{"formula": "YMgAuZn", "sg": "F-43m", "xc": "r²SCAN", "density of states at the Fermi energy [per eV per atom]": 0.48}
{"formula": "YSc4Mg15", "sg": "P4/mmm", "xc": "r²SCAN", "formation energy [eV atom⁻¹]": -0.04}
{"formula": "GaO", "sg": "Imm2", "xc": "HSE06", "theoretical energy band gap [eV]": 2.82}
{"formula": "Hf5MnRu4", "sg": "P4/mmm", "xc": "r²SCAN", "intraband plasma frequency [eV]": 4.08, "rms Fermi velocity ⟨v_F²⟩^(1/2) [×10⁵ m/s]": 5.87, "bulk resistivity × electron mean free path [×10⁻¹⁶ Ω m²]": 20.6, "plasma frequency along the direction where it is lowest [eV]": 3.11, "maximum plasma frequency [eV]": 4.49, "figure of merit ρλ along the optimal transport axis [×10⁻¹⁶ Ω m²]": 16.9}
{"formula": "YTaPt2Sn2", "sg": "Pmn21", "xc": "r²SCAN", "minimum tantalum–platinum bond distance d_min [Å]": 2.55, "minimum platinum–tin bond distance d_min [Å]": 2.66, "minimum yttrium–platinum bond distance d_min [Å]": 2.84}
{"formula": "C9H8ClNO3", "sg": "P-1", "experiment": "volume 10.76 Å³/atom (120 K, diffraction)", "xc": "r2SCAN+rVV10", "average volume per atom [Å3/atom]": 10.3}
{"formula": "Ag4AuGa4", "sg": "I4/mmm", "xc": "r²SCAN", "NN Ag–Ag separation [Å]": 2.85, "minimum silver–gallium bond distance d_min [Å]": 2.88, "minimum gold–gallium bond distance d_min [Å]": 2.89}
{"formula": "CoNi", "sg": "Pmmn", "xc": "r²SCAN", "Co 3d partial density of states at the Fermi level per eV per Co atom": 0.51, "Ni 3d partial density of states at the Fermi level per eV per Ni atom": 0.56}